Calculated properties

* ZnPTe3 (#148): rev-vdW-DF2 atomic volume 28.2 Å³/atom
* TiW (Cmmm): PET-OMat-S (machine-learned potential) (remark: without LO-TO splitting) highest-frequency Γ mode without LO–TO splitting 211 cm-1
* TiCuAl4 (#38), +1% biaxial strain in the (001) plane: DFT-PBE unit cell dimension a 3.905 Å, length of lattice vector b 3.982 Å, c-axis length 11.88 Å, mass per unit volume 3.945 g cm⁻³, average nearest-neighbor distance ⟨dNN⟩ 2.734 Å, shortest Ti–neighbor distance in the first coordination shell 2.791 Å
* Co3NiSi8 (#47): MACE-MPA-0 (machine-learned potential) atomic volume 13.0 Å³/atom
* PbHgTe2 (#156): PBE+D3(BJ)+SOC (remark: doubtful: it includes the strain energy of another functional's geometry) formation energy per atom -0.06 eV atom⁻¹
* La2Zn17 (#166): rev-vdW-DF2 (remark: doubtful: it includes the strain energy of another functional's geometry) formation energy per atom -0.26 eV atom⁻¹; vs experiment: formation enthalpy = -473.2 kJ/mol (powder, 298 K, solution calorimetry in liquid tin)
* Ge2SnN4 (#6): PET-OMat-S (machine-learned potential) G_Hill 55.70 GPa, E_VRH 142.3 GPa, Poisson's ratio (Hill) 0.277, calculated Vickers hardness (empirical relation) 8.410 GPa, vL (polycrystal) 5.775 km s⁻¹, transverse elastic wave velocity in the polycrystal 3.206 km s⁻¹
* SnSi2Ge3 (#119): GFN1-xTB (tight binding) single-crystal elastic constant C44 35.73 GPa, Poisson's ratio (Hill) 0.312, calculated Vickers hardness (empirical relation) 4.759 GPa, vL (polycrystal) 5.098 km s⁻¹, transverse elastic wave velocity in the polycrystal 2.667 km s⁻¹, θD from elastic constants 305.7 K
* SrPbAsI (#25), at 1 GPa: DFT-PBEsol unit cell dimension a 4.249 Å, length of lattice vector b 5.013 Å, c-axis length 7.990 Å, mass per unit volume 4.846 g cm⁻³, average nearest-neighbor distance ⟨dNN⟩ 2.902 Å, shortest I–neighbor distance in the first coordination shell 3.149 Å
* ordered In0.5Ga1.5O3 (#8), +0.75% uniaxial strain along [010]: DFT-PBE unit cell dimension a 12.76 Å, length of lattice vector b 3.201 Å, c-axis length 6.008 Å, mass per unit volume 5.833 g cm⁻³, average nearest-neighbor distance ⟨dNN⟩ 1.911 Å, shortest O–neighbor distance in the first coordination shell 1.844 Å
* Cs2FeCdC6N6 (#225), +1.2% biaxial strain in the (001) plane: DFT-PBE strain energy per atom 1.361 meV atom⁻¹, ⟨σ∥⟩ (tension positive) 0.975 GPa
* cubic AlP, at 3 GPa: DFT-PBEsol (remark: without LO-TO splitting) highest-frequency Γ mode without LO–TO splitting 452 cm-1; vs experiment: AlP (zincblende, F-43m) at ambient pressure: zone-centre TO phonon = 54.5 meV, or 440 cm⁻¹
* Hf2Zr2SnS10 (#164): PBE+D3(BJ) theoretical VBM–CBM gap 0.76 eV
* ordered CuIn0.25Ga0.75O2 (#164): optB88-vdW (remark: doubtful) harmonic mean of the directional hole effective masses 1.792 mₑ
* ordered Mg0.5Zn0.5GeO3 (#146), -0.8% uniaxial strain along [11-20]: PBE+D3(BJ) atomic volume 10.1 Å³/atom
* Pt (#225), at 16 GPa: DFT-PBEsol DOS near EF (about ±0.2 eV) 1.656 states/eV per atom, average electron speed at the Fermi level 4.636 10⁵ m/s
* ordered MnS0.5Te0.5 (#166), +1.2% uniaxial strain along [0001]: DFT-PBEsol unit cell dimension a 3.707 Å, c-axis length 18.26 Å, mass per unit volume 6.178 g cm⁻³, average nearest-neighbor distance ⟨dNN⟩ 2.537 Å, shortest Te–neighbor distance in the first coordination shell 2.857 Å, distance from Te to its farthest first-shell neighbor 2.857 Å
* B4PAs2Sb (#25): DFT-PBE (remark: doubtful) orientationally averaged electronic relative permittivity εr,∞ 10.35, mean long-wavelength refractive index 3.217
* ordered Sn0.5Si0.5O2 (#216): rigid-ion Morse (force field) (remark: without LO-TO splitting) highest-frequency Γ mode without LO–TO splitting 1030 cm-1
* ZrTeSe (#156): DFT (LDA) DOS near EF (about ±0.2 eV) 0.275 states/eV per atom, average electron speed at the Fermi level 4.507 10⁵ m/s
* rutile TiO2 (#136), -0.8% uniaxial strain along [001]: PBE+U harmonic mean of the directional hole effective masses 2.155 mₑ, strain energy per atom 0.795 meV atom⁻¹, stress along the uniaxial loading direction (positive for tension) -2.900 GPa; vs experiment: unstrained TiO2 (anatase, I41/amd): hole mass = 0.8 m_e
* MnZnCo4O8 (F-43m): PBE+U maximum local spin moment 4.500 Bohr magnetons
* ordered W0.5Mo0.5O3 (#4): PBE0@PBE theoretical VBM–CBM gap 3.61 eV
* MgHgAsBr (#156): DFT-PBE formation energy per atom -0.46 eV atom⁻¹
* Cd2Ga2O5 (#164), at 4 GPa: DFT (LDA) atomic volume 10.8 Å³/atom
* ScHf4N5 (I4/m), -2% uniaxial strain along [110]: SevenNet-l3i5 (machine-learned potential) strain energy per atom 4.739 meV atom⁻¹, stress along the uniaxial loading direction (positive for tension) -6.556 GPa
* ordered In0.5Al0.5As0.5Sb0.5 (#160), at 0.5 GPa: PET-OMAD-S (machine-learned potential) atomic volume 28.3 Å³/atom
* Pd2CoNi (#225), at 6 GPa: DFT-PBEsol unit cell dimension a 5.844 Å, mass per unit volume 11.00 g cm⁻³, average nearest-neighbor distance ⟨dNN⟩ 2.531 Å, ⟨d⟩ from the Pd site to its 8 NNs 2.531 Å
* δ-WC, -1% biaxial strain in the (0001) plane: PET-OMat-S (machine-learned potential) (remark: without LO-TO splitting) highest-frequency Γ mode without LO–TO splitting 624 cm-1
* antifluorite Na2Se (Fm-3m), -1% biaxial strain in the (110) plane: HSE06@PBE theoretical VBM–CBM gap 2.98 eV
* LaScAl2O6 (Imm2), at 3 GPa: DFT-PBEsol lowest zone-centre optic mode frequency (negative when imaginary) -127.0 cm-1, orientationally averaged electronic relative permittivity εr,∞ 4.626, mean long-wavelength refractive index 2.151
* Mn3FePt12 (#123): DFT-PBEsol DOS near EF (about ±0.4 eV) 0.814 states/eV per atom, spin polarisation near the Fermi level 14.07 %, maximum local spin moment 3.610 Bohr magnetons